First-principles data

| compound | symmetry | system | method | result | lab value |
|---|---|---|---|---|---|
| orthorhombic GeNb₆Ti | Amm2 | - | GGA-PBEsol | theoretical band gap 0.0 eV | - |
| rhombohedral BiCaSSe | R3m | - | GGA-PBEsol | volume 26 Å³/atom | - |
| monoclinic Ni₂Si₃SnSr₂ | Cm | +1.5% uniaxial deformation along [100] | r²SCAN | longest distance from Sr to its first shell of neighbours 3.679 Å; mean transverse strain -0.337 % | - |
| monoclinic In₂S₃Se₃Zr₂ | Pm | (001) in-plane biaxial strain of +3% | r²SCAN | lattice constant a 6.827 Å; lattice constant b 6.612 Å; lattice constant c 6.696 Å; density 4.747 g/cm³; mean distance to the nearest neighbour 2.673 Å; shortest distance from Se to its first shell of neighbours 2.765 Å | - |
| orthorhombic Cu₂GeY₂ | Cmmm | - | BLYP | density of states within about 0.2 eV of the Fermi level 0.672 states/eV per atom | - |
| tetragonal Al₄Co₅Ru | P4/mmm | under an applied pressure of 5 GPa | r²SCAN | net moment 0.4 μB/atom | - |
| HfZr2Pt4Ge4 | Immm | on the lattice of HfZr2Ni4Ge4 | GGA-PBEsol | bulk modulus 344 GPa | - |
| orthorhombic Ir₂Te₂Y₇ | Imm2 | (010) in-plane biaxial strain of +1% | r²SCAN | theoretical band gap 0.0 eV | - |
| tetragonal Co₂GeMg | P4/mmm | - | mBEEF | density of states within about 0.2 eV of the Fermi level 0.311 states/eV per atom; mean Fermi velocity 4.503 10⁵ m/s; spin polarisation near the Fermi level 31.95 %; largest spin moment on one atom 0.305 μB | - |
| rhombohedral Bi₃SbSeTe₅ | R3m | - | r²SCAN+D3(BJ) | volume 33 Å³/atom | - |
| trigonal S₇Sb₄Si | P3̄m1 | - | vdW-DF3-opt2 | volume 23 Å³/atom | - |
| fluorite-type PtSn₂ | Fm3̄m | (111) in-plane biaxial strain of -0.75% | HSE | volume 22 Å³/atom | unstrained PtSn2 (Fm-3m): volume 22.19 Å³/atom (diffraction) |
| BaFePtO6 | P-31c | on the lattice of BaRuPtO6 | r²SCAN | net moment 0.2 μB/atom | - |
| chromium(III) oxychloride | - | 2D sheet, uniaxial ΔL/L_0 = -1% along the in-plane direction orthogonal to a shortest lattice vector | r²SCAN | largest spin moment on one atom 2.913 μB; energy relative to the unstrained cell 1.418 meV/atom; uniaxial stress, positive in tension -2.039 N/m | - |
| monoclinic BaGa₂MgSb₄Sr | Cm | - | r²SCAN | mean distance from the Sb site to its first shell of neighbours 2.816 Å | - |
| Rh2CoAs | I4/mmm | - | r²SCAN | volume 13 Å³/atom | - |